[vdW-DF3-opt2] SrCu₂SiSe₂Te₂ [C2, #5]: calculated direct band gap = 0.700 eV
[r²SCAN+D3(BJ)] S [Cmcm, #63], P = 2 GPa: V/N = 21.7 Å³ per atom [measured: S (Fddd) at ambient pressure: volume 25.76 Å³/atom (298 K, diffraction)]
[r²SCAN+D3(BJ)] ZrTe2Cl2 [C2/m]: average Te nearest-neighbor distance = 2.743 Å
[HSE06] L12-ordered Au₃Cu, +1% biaxial strain parallel to (110): V/N = 16.4 Å³ per atom [measured: unstrained Au3Cu (Pm-3m): volume 15.76 Å³/atom (diffraction)]
[LDA] Ga₂Al₂N₃As [P3m1, #156], P = 5 GPa: V/N = 12.5 Å³ per atom
[HSE06] HfTiRu2 [Fm-3m], +2.4% biaxial strain in the (001) plane, other dimensions held: density of states N(E) averaged over approximately EF ± 0.2 eV = 0.163 states/eV per atom, E_strain = 28.98 meV per atom, mean in-plane stress σ∥ (positive = tensile) = 11.86 GPa
[r2SCAN] YScSi₂ [Amm2, #38], constrained to the YScGe₂ lattice: average nearest-neighbor distance = 2.712 Å, average nearest-neighbor distance at the 9-coordinate Si site = 2.864 Å
[PBEsol] TiMnPt₂ [I4/mmm, #139] (remark: without LO-TO splitting): highest-frequency Γ mode without LO–TO splitting = 257 cm^-1
[PET-MAD-S 1.6 (machine-learned potential)] HfNbCN [P6̄m2, #187]: formation enthalpy = -1.24 eV atom⁻¹
[PBEsol] ScAgTe₂ [P3̄m1, #164]: formation enthalpy = -0.78 eV atom⁻¹
[PBEsol] TiMoPtAl₅ [Pmm2, #25] (remark: without LO-TO splitting): highest-frequency Γ mode without LO–TO splitting = 389 cm^-1
[PET-MAD-S 1.6 (machine-learned potential)] ScAu3Al2 [P4/mmm]: formation enthalpy = -0.51 eV atom⁻¹
[r2SCAN] PtCo3Si4 [R3]: formation enthalpy = -0.41 eV atom⁻¹
[LDA] La₄TeSe₃At₄ [Cm, #8]: V/N = 38.1 Å³ per atom
[PBEsol] MnPt5Fe2 [I4/mmm] (remark: not the ground state): lowest zone-center optical phonon frequency (negative if imaginary) = 72.68 cm^-1
[rVV10] Pt₃S₄Te₂ [C2/m, #12]: V/N = 22.2 Å³ per atom
[r2SCAN] BaPbLu₄O₈ [Amm2, #38]: directional harmonic mean hole mass ⟨1/mh*⟩⁻¹ = 2.098 m₀, frequency of the highest optical mode at Γ in the computed cell = 581.9 cm^-1
[BEEF-vdW] Pb2ZnO3 [Immm] (remark: without LO-TO splitting): highest-frequency Γ mode without LO–TO splitting = 478 cm^-1
[PET-OMAD-S (machine-learned potential)] Sc₂InGaN₄ [Cmmm, #65]: formation enthalpy = -0.98 eV atom⁻¹
[WC] HfMoTiN₃ [P3̄m1, #164]: calculated band gap Eg = 0.00 eV
[GW (G₀W₀@HSE06)] SiP [R-3m], at 3 GPa: calculated band gap Eg = 0.60 eV [measured: SiP (Cmc21) at ambient pressure: band gap 1.71 eV]
[GLLB-SC] Sr₃SSe₂ [Immm, #71] (remark: doubtful): electron effective mass = 0.43 m₀
[PET-OMat-S (machine-learned potential)] LiN₃ [R3̄m, #166] (remark: doubtful: the cell is unstable against strain in DFT): elastic modulus C44 = 7.68 GPa, Hill-averaged Poisson ratio = 0.295, aggregate compressional wave velocity VP = 5.450 km/s, speed of sound (shear waves, polycrystal) = 2.940 km/s, Debye temperature from elastic constants = 436.0 K
[r2SCAN] ScNbO₄ [C2/m, #12]: electron effective mass = 1.03 m₀
[r2SCAN] Nb₂CoSi₂ [Immm, #71]: EPC constant λ = 0.354, electronic MFP λe (T = 300 K) = 4.898 nm
[r2SCAN] HfMoSn₂S₈ [C2/m, #12]: V/N = 23.1 Å³ per atom
[PBEsol] YRuGe₃ [I4mm, #107] (remark: without LO-TO splitting): highest-frequency Γ mode without LO–TO splitting = 307 cm^-1
[SOGGA11] TiNbCo₁₀ [C2/m, #12]: density of states N(E) averaged over approximately EF ± 0.4 eV = 1.260 states/eV per atom, degree of spin polarisation around EF = -31.55 %, maximum site-projected spin moment = 1.266 μ_B
[r²SCAN+SOC] CaYAu₂Ga₄ [Amm2, #38]: density of states N(E) averaged over approximately EF ± 0.2 eV = 0.216 states/eV per atom
[HSE06] BaCa₂Mg₆Sb₆ [P3̄1m, #162]: calculated band gap Eg = 1.44 eV
[HSE06] Sr₂ZnCd₃Pb₂Si₂ [C2, #5]: calculated band gap Eg = 0.00 eV
[r2SCAN] MgZnSi₂P₄ [Cm, #8]: formation enthalpy = -0.39 eV atom⁻¹